HSE06 hybrid DFT gives GeSi<sub>4</sub>C<sub>2</sub> (R3m) (+1.5% (0001) biaxial strain) (remark: doubtful) a strain energy of 3.971 meV per atom. HISS predicts that Ti<sub>4</sub>CoCu<sub>8</sub>Al<sub>3</sub> (P4/mmm) (+0.8% (001) biaxial strain) (remark: doubtful: the cells may be in different spin or electronic states, so their differences needn't come from the stated change) has a net magnetic moment μ of 0.42 μB per atom. MGGAC gives W<sub>2</sub>NbS<sub>6</sub> (P-6m2) a density of states within about 0.2 eV of the Fermi energy of 0.309 states/eV per atom. GGA-PBEsol gives Sn<sub>3</sub>SeTe<sub>2</sub> (I4/mmm) (external pressure of 4 GPa) a mean atomic volume of 27.6 Å3/atom. r2SCAN meta-GGA predicts that IrPtCu<sub>3</sub>Al<sub>5</sub> (P4mm) has a density of states within about 0.2 eV of the Fermi energy of 0.347 states/eV per atom. PBEsol+DMFT predicts that FeIr<sub>4</sub>In<sub>3</sub> (P4/mmm) has a largest screened d-shell local moment in the paramagnetic phase of 2.863 μB and a highest instantaneous on-site magnetic moment of the d electrons of 3.014 μB. HISS gives Mn<sub>2</sub>AlB<sub>2</sub> MAB phase (+2% [001] uniaxial strain) (remark: doubtful: the cells may be in different spin or electronic states, so their differences needn't come from the stated change) a mean atomic volume of 9.8 Å3/atom. Measurements on unstrained Mn2AlB2 (Cmmm) find a volume of 9.35 Å³/atom (diffraction). PBEsol+SOC predicts that UBC (Cmcm) (+1.6% (001) biaxial strain) has a mean atomic volume of 11.7 Å3/atom. TASK predicts that Zr<sub>5</sub>Ru<sub>4</sub>Co (P4/mmm) has a density of states within about 0.2 eV of the Fermi energy of 0.405 states/eV per atom. SOGGA predicts that HfAlGe (Cmcm) has a formation energy of -0.53 eV per atom. r2SCAN+rVV10 gives ordered SnZn<sub>0.5</sub>Cd<sub>0.5</sub>Te<sub>2</sub> (P3m1) (+2% (0001) biaxial strain) a strain energy of 5.118 meV per atom and a mean in-plane normal stress in the tension-positive convention of 1.205 GPa. WC predicts that Ca<sub>2</sub>ScAgS<sub>4</sub> (P2/m) has a calculated minimum vertical band gap of 0.862 eV. WC gives Pr<sub>2</sub>O<sub>2</sub>S (P-3m1) a net magnetic moment μ of 0.80 μB per atom. HSE06 hybrid DFT predicts that ScZrRuIn (P4mm) has a formation energy of -0.67 eV per atom. SevenNet-l3i5 (machine-learned potential) predicts that Co<sub>2</sub>In<sub>3</sub>MnS<sub>8</sub> (R-3m) has a bulk modulus B<sub>0</sub> of 66 GPa. GGA-PBEsol predicts that CoAsS (P2<sub>1</sub>3) has a mean atomic volume of 13.9 Å3/atom. Measurements on CoAsS (Pca21) find a volume of 14.51 Å³/atom (diffraction). DFT-LDA predicts that MgBeSi<sub>2</sub>As<sub>4</sub> (I-4) (-2% (001) biaxial strain) has a hole eff. mass (directional harmonic avg.) of 0.242 m0, a strain energy of 5.942 meV per atom and a mean in-plane normal stress in the tension-positive convention of -2.327 GPa. HSE06 hybrid DFT predicts that Ba<sub>2</sub>SnTe<sub>3</sub> (C2/c) (external pressure of 4.5 GPa) has a calculated minimum vertical band gap of 1.865 eV. GGA-PBEsol predicts that FePd2Zn (I4/mmm) (spins parallel) has a cell length a of 3.928 angstrom, a unit-cell parameter c of 7.024 angstrom, a mass per unit volume of 10.24 g cm⁻³ and a mean nearest-neighbor separation of 2.635 angstrom. MACE-MPA-0 (machine-learned potential) gives Y<sub>3</sub>MnAl<sub>3</sub>Sn<sub>2</sub> (P-62m) a bulk modulus B<sub>0</sub> of 75 GPa. HSEsol predicts that BaLi2Si (P63/mmc) has a calculated E<sub>gap</sub> of 0.00 eV. HSE03+SOC predicts that C<sub>8</sub>H<sub>9</sub>BrN<sub>2</sub>O<sub>3</sub> (P-1) has a calculated E<sub>gap</sub> of 4.13 eV. HSE06 hybrid DFT predicts that Ba<sub>4</sub>Co<sub>2</sub>AuZn (P-6m2) has a net magnetic moment μ of 0.45 μB per atom. TM gives Hf<sub>4</sub>GaGeC<sub>2</sub> (P-6m2) a calculated E<sub>gap</sub> of 0.00 eV. HSE06+D3(BJ) predicts that Zr<sub>2</sub>TiTaS<sub>8</sub> (P-3m1) (at the lattice parameters of Zr<sub>2</sub>TiVS<sub>8</sub>) has a density of states within about 0.4 eV of the Fermi energy of 0.224 states/eV per atom. TM predicts that Hf<sub>3</sub>Pd<sub>2</sub>Al<sub>3</sub> (P-62m) (remark: doubtful: it includes the strain energy of another functional's geometry) has a formation energy of -0.51 eV per atom. PET-OMat-S (machine-learned potential) predicts that Li2HgSiSSe3 (Cm) (Cm order with 50% unlike pairs) has a formation energy of -0.75 eV per atom. rev-vdW-DF2 predicts that C4H12Br6O4Ta2 (P-1) (at 1.5 GPa) (remark: doubtful) has an electron effective mass of 4.31 m0. PBEsol+DMFT predicts that Lu<sub>4</sub>FeMg<sub>3</sub> (P4/mmm) has a largest screened d-shell local moment in the paramagnetic phase of 0.431 μB, a highest instantaneous on-site magnetic moment of the d electrons of 1.718 μB and a mass enhancement factor of 1.098. r2SCAN meta-GGA predicts that CrV2WN4 (P-6m2) (-1.5% uniaxial strain along [0001]) has a cell length a of 2.784 angstrom, a unit-cell parameter c of 10.51 angstrom, a mass per unit volume of 9.265 g cm⁻³, a mean nearest-neighbor separation of 2.065 angstrom, a smallest first-neighbour distance of vanadium of 2.040 angstrom and a maximum distance from V to its first-shell neighbors of 2.095 angstrom. HSE06 hybrid DFT gives TaTe3Se (Ama2) (remark: without LO-TO splitting) a highest-frequency Γ mode without LO–TO splitting of 203 cm⁻¹. r2SCAN meta-GGA gives ordered Hg<sub>0.125</sub>Zn<sub>0.875</sub>S<sub>0.875</sub>Se<sub>0.125</sub> (P3m1) an electron effective mass of 0.18 m0.